CdHg4Se5 [I-4] by DFT (LDA) -> volume per atom 27 Å³/atom
V2Mo3 [R-3m] by MACE-MPA-0 (machine-learned potential) -> volume per atom 15 Å³/atom
Zr2Fe2In [P4/mbm] by DFT-PBEsol -> volume per atom 17 Å³/atom
ZrPt2Sn [P42/mmc] by DFT-PBEsol -> volume per atom 18 Å³/atom
GaAl5P4As2 [Cm] by DFT-PBEsol -> volume per atom 21 Å³/atom
Hf2W2N3 [Imm2], -3% equibiaxial strain in (010) by DFT-PBEsol -> volume per atom 11 Å³/atom
Sc2TiZnN [P4/mmm] by MS-B86bl -> volume per atom 16 Å³/atom
Cr2Pd2AgAu3 [Fmmm] by MACE-MPA-0 (machine-learned potential) -> volume per atom 17 Å³/atom
Cs3LuF6 [Fm-3m] by WC -> volume per atom 23 Å³/atom
C8H18N2O4 [C2/m], at 4.5 GPa by r²SCAN+D3(BJ) -> volume per atom 7 Å³/atom; vs experiment: C8H18N2O4 (C2/m) at ambient pressure: volume = 8.38 Å³/atom (298 K, diffraction)
TiCo [Pm-3m], -1.2% uniaxial strain along [111] by BEEF-vdW -> volume per atom 13 Å³/atom
PbHg4Se2Te3 [I-4m2] by DFT (r2SCAN) -> volume per atom 35 Å³/atom
Fe3Co2Ni [C2/m], at 9 GPa by DFT-PBEsol -> volume per atom 10 Å³/atom
La2MnCuSi4 [Amm2] by PET-OMat-S (machine-learned potential) -> volume per atom 19 Å³/atom
C6H8N2 [P21/c], at 6 GPa by PET-MAD-S 1.6+D3(BJ) (machine-learned potential) -> volume per atom 7 Å³/atom; vs experiment: C6H8N2 (P21/c) at ambient pressure: volume = 9.10 Å³/atom (20 K, diffraction)
C20H18 [C2], +1.2% biaxial strain in the (001) plane by rVV10 -> volume per atom 9 Å³/atom; vs experiment: unstrained C20H18 (C2): volume = 9.16 Å³/atom (130 K, diffraction)
BaCu2O2 [I41/amd], +2% uniaxial deformation along [001] by DFT-PBEsol -> volume per atom 16 Å³/atom; vs experiment: unstrained BaCu2O2 (I41/amd): volume = 16.48 Å³/atom (diffraction)
BeCu2ZrS4 [Fmm2] by hybrid DFT (HSE06) -> volume per atom 19 Å³/atom
NbIr4Al [F-43m] by DFT (r2SCAN) -> volume per atom 16 Å³/atom
InAl3B2N6 [P3m1], at 10 GPa by DFT (r2SCAN) -> volume per atom 9 Å³/atom
Hg4Se3Te [R3m], -2% equibiaxial strain in (0001) by CHGNet 0.3.0 (machine-learned potential) -> volume per atom 32 Å³/atom
W2FePt9 [P4/mmm] by PET-OMat-S (machine-learned potential) -> volume per atom 15 Å³/atom
Os2Co3Ge [P-3m1] by DFT-PBEsol -> volume per atom 12 Å³/atom
Lu6PdIn2 [P-62m] by DFT (r2SCAN) -> volume per atom 26 Å³/atom
IrAlO4 [I41md], -2% uniaxial strain along [110] by DFT (r2SCAN) -> volume per atom 10 Å³/atom
Co5CuAl4 [P4/mmm] by rVV10 -> volume per atom 12 Å³/atom
HfPdAu6 [C2/m], C2/m order with 83% unlike pairs by DFT (r2SCAN) -> volume per atom 17 Å³/atom
C8H6N2O2Se4 [P-1] by r²SCAN+D3(BJ) -> volume per atom 13 Å³/atom
C8H9NSe [P-1], at 0.5 GPa by rVV10 -> volume per atom 10 Å³/atom
Y3Sc3Al2N8 [R3m], +1.5% uniaxial deformation along [1-100] by hybrid DFT (HSE06) -> volume per atom 12 Å³/atom
C6H8O4 [P1], at 4 GPa by r²SCAN+D4 -> volume per atom 7 Å³/atom
CaAgAs [I41md] by DFT (r2SCAN) -> volume per atom 23 Å³/atom; vs experiment: CaAgAs (P-62m): volume = 21.32 Å³/atom (diffraction)